Calculated properties

| Compound | Symmetry | Theory | Result | observed |
|---|---|---|---|---|
| SrAg<sub>2</sub>MnBr<sub>8</sub> | P2/m | r2SCAN+U+rVV10 | shortest Mn–Br distance 2.57 Å; shortest Ag–Br distance 2.69 Å; shortest Sr–Br distance 2.97 Å | - |
| TiTaF | Cm | r2SCAN+rVV10 | interband imaginary permittivity ε″ at 3 eV 11; interband imaginary permittivity ε″ at 5 eV 8.0 | - |
| iron(II) fluoride | Pbca | r2SCAN+U | average net Bader charge per Fe atom 1.61 e; average net Bader charge per F atom -0.81 e | - |
| BaAg<sub>8</sub>Al<sub>4</sub> | I4/mmm | r²SCAN | unscreened intraband plasma energy 5.01 eV; smallest eigenvalue of the unscreened plasma frequency tensor 4.74 eV; lowest bulk plasmon energy 8.49 eV; −ε<sub>1</sub>/ε<sub>2</sub> at 633 nm 0.70; absorptance averaged over the solar spectrum in the opaque limit 31 %; visible light transmittance of a 10 nm film 27 % | - |
| CrTi(PO<sub>4</sub>)<sub>3</sub> | P1 | r2SCAN+U | average Bader volume per Cr atom 6.4 Å3; average Bader volume per Ti atom 6.6 Å3; average Bader volume per P atom 2.8 Å3; average Bader volume per O atom 15.6 Å3 | - |
| Sc<sub>3</sub>ZrCu<sub>2</sub> | P4mm | r²SCAN | Sc 3d projected DOS at the Fermi level (states/eV per Sc atom) 1.01; Zr 4d projected DOS at the Fermi level (states/eV per Zr atom) 1.49; Cu 3d projected DOS at the Fermi level (states/eV per Cu atom) 0.13 | - |
| Pb2B2S5 | P41212 | r²SCAN | 6s-projected electron count per Pb site in the occupied bands 1.9; normalized first moment of the occupied Pb 6s projected density of states about the VBM -7.15 eV; 6p-projected electron count per Pb site in the occupied bands 1.5; 2p-projected electron count per B site in the occupied bands 2.3; 3p-projected electron count per S site in the occupied bands 4.4; normalized first moment of the occupied S 3p projected density of states about the VBM -2.84 eV | - |
| Tb5Au2Sb | I4/mcm | r²SCAN | Fermi-level density of states 0.78 per eV per atom | - |
| Ti<sub>2</sub>MoGe<sub>2</sub> | P4/mbm | r²SCAN | interband imaginary permittivity ε″ at 3 eV 18; interband imaginary permittivity ε″ at 5 eV 9.6 | - |
| CuMoO4 | Cmcm | r2SCAN+U | mean atomic volume 12.8 Å³ per atom | CuMoO4 (P-1): volume 11.13 Å³/atom (diffraction) |
| Ti<sub>2</sub>WC<sub>3</sub> | C2/m | r²SCAN | C44 227 GPa; C55 232 GPa; C66 225 GPa; C15 -34.7 GPa; C25 34.8 GPa; C35 1.0 GPa | - |
| Sc<sub>4</sub>RuPd<sub>2</sub>Sn | R-3m | r²SCAN | average net Bader charge per Sc atom 1.53 e; average net Bader charge per Ru atom -1.90 e; average net Bader charge per Pd atom -1.47 e; average net Bader charge per Sn atom -1.26 e | - |